Computed values

formula & symmetry & case & functional & remark & result & experimental value \\
\hline
SnSrO2 & Pmmn & - & GGA-PBEsol & doubtful & mean electronic relative permittivity 5.823; long-wavelength refractive index (mean over directions) 2.413 & - \\
NaAlSnTe2Se2 & C2 & - & r2SCAN meta-GGA & - & mean electronic relative permittivity 5.817; long-wavelength refractive index (mean over directions) 2.412 & - \\
germylrubidium & P2_1/m & - & N12 & - & mean electronic relative permittivity 3.388; long-wavelength refractive index (mean over directions) 1.841 & - \\
PbSnAg2Br6 & Cm & - & GGA-PBEsol & - & mean electronic relative permittivity 4.746; long-wavelength refractive index (mean over directions) 2.179 & - \\
Cd2Mg2S3Se & Cm & - & GGA-PBEsol & - & mean electronic relative permittivity 5.230; long-wavelength refractive index (mean over directions) 2.287 & - \\
Mg2SeTe & P4/mmm & - & GGA-PBEsol & doubtful & mean electronic relative permittivity 7.934; long-wavelength refractive index (mean over directions) 2.817 & - \\
Cd3PBrI2 & Pm & - & GGA-PBEsol & doubtful & mean electronic relative permittivity 5.538; long-wavelength refractive index (mean over directions) 2.353 & - \\
NaHSe & C2 & - & EV93 & - & mean electronic relative permittivity 2.684; long-wavelength refractive index (mean over directions) 1.638 & - \\
SnCaN2 & I-42d & - & GGA-PBEsol & doubtful & mean electronic relative permittivity 6.426; long-wavelength refractive index (mean over directions) 2.535 & - \\
Ga2CaSiPN3 & Cm & - & GGA-PBEsol & - & mean electronic relative permittivity 7.526; long-wavelength refractive index (mean over directions) 2.743 & - \\
SnAl2Se & I-42d & - & GGA-PBEsol & doubtful & mean electronic relative permittivity 13.68; long-wavelength refractive index (mean over directions) 3.699 & - \\
HfCd3Mg3O8 & C2/m & - & HLE16 & - & mean electronic relative permittivity 3.465; long-wavelength refractive index (mean over directions) 1.861 & - \\
bismuth niobate & Cmc2_1 & +2% biaxial strain parallel to (001) & r2SCAN+D3(BJ) & - & mean electronic relative permittivity 5.955; long-wavelength refractive index (mean over directions) 2.440 & - \\
β-silicon nitride & - & [0001]–[1-100] shear strain: +1.12% & r2SCAN+D3(BJ) & - & mean electronic relative permittivity 4.005; long-wavelength refractive index (mean over directions) 2.001 & Si3N4 (β, P63/m): refractive index = 2.05 (at 589 nm, least principal value, depends strongly on additives or impurities); unstrained Si3N4 (P63/m): electronic permittivity = 4 \\
CuAuRb2Se2 & C2/m & +2% axial strain along [100] at fixed cross-section & r2SCAN+D3(BJ) & - & mean electronic relative permittivity 4.373; long-wavelength refractive index (mean over directions) 2.091 & - \\
ZnSiPAs & Cc & - & GGA-PBEsol & doubtful & mean electronic relative permittivity 11.84; long-wavelength refractive index (mean over directions) 3.441 & - \\
AgLuCs2Br6 & Fm-3m & - & GGA-PBEsol & - & mean electronic relative permittivity 3.819; long-wavelength refractive index (mean over directions) 1.954; birefringence (extraordinary less ordinary index) 0.000 & - \\
ZrBaN2 & P4/nmm & - & GGA-PBEsol & doubtful & mean electronic relative permittivity 7.955; long-wavelength refractive index (mean over directions) 2.821 & - \\
Ba3SrO8 & Immm & - & r2SCAN meta-GGA & - & mean electronic relative permittivity 3.302; long-wavelength refractive index (mean over directions) 1.817 & - \\
AlSc3GeO8 & Cm & - & GGA-PBEsol & - & mean electronic relative permittivity 4.227; long-wavelength refractive index (mean over directions) 2.056 & - \\
cadmium metastannate & R-3c & - & GGA-PBEsol & doubtful & mean electronic relative permittivity 5.333; long-wavelength refractive index (mean over directions) 2.309 & - \\
ZnC4H4Se4 & C2 & - & r2SCAN+D3(BJ) & - & mean electronic relative permittivity 4.022; long-wavelength refractive index (mean over directions) 2.006 & - \\
Cs2SrF4 & I4/mmm & +1% biaxial strain in the (001) plane & GGA-PBEsol & - & mean electronic relative permittivity 2.270; long-wavelength refractive index (mean over directions) 1.507; birefringence (extraordinary less ordinary index) 0.021 & - \\
GaScZnSe3Te & P1 & - & r2SCAN meta-GGA & - & mean electronic relative permittivity 6.557; long-wavelength refractive index (mean over directions) 2.561 & - \\
RhPTe & P2_13 & - & GGA-PBEsol & doubtful & mean electronic relative permittivity 22.78; long-wavelength refractive index (mean over directions) 4.773 & - \\
Ag3CuNa2Cl6 & C2 & - & GGA-PBEsol & doubtful & mean electronic relative permittivity 3.568; long-wavelength refractive index (mean over directions) 1.889 & - \\
BeMgGe2P4 & I-4 & cell parameters taken from MgBeSn2P4 & GGA-PBEsol & doubtful & mean electronic relative permittivity 11.60; long-wavelength refractive index (mean over directions) 3.406 & - \\
RbClF & I4/mmm & - & EV93 & - & mean electronic relative permittivity 2.544; long-wavelength refractive index (mean over directions) 1.595; birefringence (extraordinary less ordinary index) 0.451 & - \\
Ca4SeSF4 & C2/m & - & r2SCAN meta-GGA & - & mean electronic relative permittivity 3.288; long-wavelength refractive index (mean over directions) 1.813 & - \\
Lu2Ba2O5 & P4/mmm & - & r2SCAN meta-GGA & - & mean electronic relative permittivity 4.016; long-wavelength refractive index (mean over directions) 2.004; birefringence (extraordinary less ordinary index) 0.034 & - \\
In2Sc3La2N7 & R3m & - & GGA-PBEsol & doubtful & mean electronic relative permittivity 11.37; long-wavelength refractive index (mean over directions) 3.372 & - \\
WY6O12 & R-3 & - & SG4 & - & mean electronic relative permittivity 4.579; long-wavelength refractive index (mean over directions) 2.140; birefringence (extraordinary less ordinary index) -0.057 & - \\